According to r²SCAN, InN2Zr4 (space group #63) has a formation energy per atom of -1.23 eV per atom.
At the r2SCAN, from the optical spectrum level, BFeNi2 (space group #62) shows a conduction-electron plasma energy of 2.99 eV.
According to HSE06, SmMoO4F (space group P21/c) has a density ρ of 5.28 g cm⁻³.
According to r2SCAN+rVV10, Ge2SSe (space group #2) has a density ρ of 4.74 g cm⁻³, an E_compound − E_competing phases of 30 meV atom⁻¹ and an E_coh per atom of 3.72 eV per atom.
At the a fit to the RPA's screening (on r2SCAN's bands) level, CaO6PbTe (space group #149) shows an inverse screening length of 1.38 Å⁻¹.
According to r²SCAN, a (11-23)-oriented Hg4S3Se surface (space group #160) has a surface energy γ of 0.25 J/m^2.
At the r2SCAN+rVV10 level, a (14-50)-oriented BrCsF6 surface (space group #148) shows a surface energy γ of 0.18 J/m^2.
At the r2SCAN, from the optical spectrum level, HfTaRe (space group Imma) shows a conduction-electron plasma energy of 4.25 eV.
At the Meep, on r2SCAN level, NiSiV (space group #62) shows an image contrast of the mask's dense lines of 96.4 % and a mask's best-focus shift between two pitches of 6.1 nm.
According to r2SCAN+rVV10, As3BiGa4 (space group #215) has a width of the spectral range with hyperbolic behavior of 0.00 eV, a chroma √(a*² + b*²) of 1, a lightness in CIE L*a*b* colour space of 69, a CIELAB red–green component of 1, a yellowness (b*) of -1 and a solar absorptivity of a planar surface of 61 %.
According to r²SCAN, MnNiSi2 (space group #4) has a B_0 of 185 GPa.
According to strained cells' levels (r2SCAN, without spin-orbit coupling), In2S8Zn5 (space group #119) has a deformation potential constant for holes of 1.3 eV.
At the r²SCAN level, CuNi3O6 (space group #2) shows a V/N of 10.2 Å³ per atom.
According to r²SCAN, scheelite-type KO4Re has a V/N of 16.9 Å³ per atom. In the lab, it shows a volume of 16.92 Å³/atom (diffraction).
At the r²SCAN level, CrGe3Ti4 (space group #140) shows a B_0 of 134 GPa.
At the phonons alone in r2SCAN, at 300 K level, MgS3Sc2 (space group #164) shows an electron MFP at 300 K (r²SCAN, incl. SOC correction if any) of 4.3 nm and a resistivity due to electron-phonon scattering at 300 K of 70.19 micro-ohm cm.